Simulation summary

tetragonal BaEuO2 [P4/mmm] | MACE-MPA-0 (machine-learned potential) | shear modulus (VRH average): 45.54 GPa | polycrystalline Young's modulus (Hill): 113.4 GPa | mixing enthalpy with respect to Fm-3m EuO and Fm-3m BaO: 95.51 meV/atom | Poisson's ratio (Voigt–Reuss–Hill average): 0.245 | longitudinal sound velocity vl (polycrystalline): 4.447 km/s | speed of sound (shear waves, polycrystal): 2.583 km/s
HfTiO4 [P21212] | PBEsol | ΔEf: -3.36 eV per atom; vs measured: HfTiO4 (orthorhombic alpha-PbO2 type, disordered, Pbcn): formation enthalpy = -2034 kJ/mol (powder, 298 K, oxide-melt solution calorimetry with tabulated oxide enthalpies)
alpha-PbO2-type stannic oxide [Pbcn] | r2SCAN (remark: doubtful: it includes the strain energy of another functional's geometry) | ΔEf: -1.92 eV per atom; vs measured: SnO2 (tetragonal, P42/mnm): formation enthalpy = -577.63 kJ/mol (298 K)
A15 Nb3Pb [Pm-3n] | PET-OMat-S (machine-learned potential) | ΔEf: 0.11 eV per atom; vs measured: formation enthalpy = -41.6 kJ/mol, or -0.1078 eV/atom (high-temperature direct synthesis calorimetry)
BN (boron nitride), 2D slab | r2SCAN | electron affinity: 0.80 eV
rhombohedral CdSnSb2 [R3m] | PBE | a: 4.703 Å | c-axis length: 22.76 Å | ρ: 5.425 g/cc | average nearest-neighbor distance ⟨dNN⟩: 2.837 Å | separation of the closest pair of atoms: 2.784 Å
monoclinic InGaAlN3(001) [P2_1], 4.9 Å thick film | HSE06@PBE | theoretical lowest direct bandgap: 2.425 eV
trigonal La2O3 (lanthana) [P-3m1], (0001) facet, 5.9 Å thick film | PBE | IP: 5.61 eV
RbLuOS [R3m], (11-20) surface, 7.4 Å film | HSE06@PBE | theoretical lowest direct bandgap: 3.443 eV
monoclinic InAlN2(010) [Cm], 6.6 Å thick film | PET-OMat-S (machine-learned potential) | surface energy γ: 1.53 J/m²
monoclinic Bi2Sb2STe4Se [Cm] | PBE+D3(BJ) | mean interatomic distance between tellurium and its 3 nearest neighbouring atoms: 3.045 Å | mean interatomic distance between selenium and its 3 nearest neighbouring atoms: 2.849 Å
rhombohedral GeSb2Se2Te2 [R3m], 2D slab, layer count 2 | HSE06 (remark: doubtful: the step to a band edge, which was taken from another method's bands, may not hold here) | electron affinity: 5.14 eV
monoclinic SnPtS2Se2 [C2/m], 2D slab, layer count 3 | PBE+D3(BJ) (remark: doubtful) | electron effective mass m*: 0.52 mₑ
alpha-V2O5 [Pmmn] | PBE (remark: doubtful: it includes the strain energy of another functional's geometry) | ΔEf: -2.29 eV per atom; vs measured: formation enthalpy = -373 kcal/mol, or -2.31 eV/atom (298 K)
rhombohedral Pb5S3Se2(11-20) [R-3m], 6.3 Å thick film | PBEsol | electron work function: 4.24 eV
orthorhombic CoCuGeSi(010) [Pmn2_1], 11.3 Å thick film | LDA | theoretical bandgap energy: 0.00 eV
hexagonal Nb4C2PS [P-6m2], N_C, +2.4% biaxial strain in the (0001) plane, 1/8 doping | MACE-MPA-0 (machine-learned potential) | substitutional energy: -0.69 eV
orthorhombic V2HfTa2C5(010) [Immm], 6.6 Å thick film | PBEsol | surface energy γ: 1.57 J/m²
1H-CaAlSi(11-20), 10.5 Å thick film | r2SCAN (remark: doubtful: it includes the strain energy of another functional's geometry) | surface energy γ: 1.08 J/m²
R8 Si [R-3], (10-11) surface, 19.6 Å film, hydrogen-capped | PBEsol | electron work function: 4.10 eV
BaCaSn2O6 [Fm-3m] | vdW-DF2 | shear modulus (VRH average): 78.33 GPa | polycrystalline Young's modulus (Hill): 191.0 GPa | highest phonon frequency at q = 0 for the cell used in the calculation: 705.3 1/cm | Poisson's ratio (Voigt–Reuss–Hill average): 0.219 | longitudinal sound velocity vl (polycrystalline): 6.233 km/s | speed of sound (shear waves, polycrystal): 3.738 km/s
tetragonal Th2SiGeO8 [I-4m2] | PBEsol | hole effective mass (harmonic mean over directions): 1.377 mₑ | shear modulus (VRH average): 56.29 GPa | polycrystalline Young's modulus (Hill): 152.1 GPa | highest phonon frequency at q = 0 for the cell used in the calculation: 875.2 1/cm | mixing enthalpy with respect to I41/amd ThGeO4 and I41/amd ThSiO4: 4.756 meV/atom | Poisson's ratio (Voigt–Reuss–Hill average): 0.351
trigonal Ti2HfCN2 [P-3m1], Bi_Ti, 1 of 8 replaced | WC | electronic DOS in a window of about ±0.4 eV centered on the Fermi energy: 0.313 states/eV per atom
Nb2WVO8 [Cmm2] | PET-OMat-S (machine-learned potential) (remark: not the ground state; doubtful: it relaxed to a cell whose proportions differ from the given one's by over 8%) | lowest q = 0 optical phonon frequency ν_opt (minus sign if imaginary): -89.55 1/cm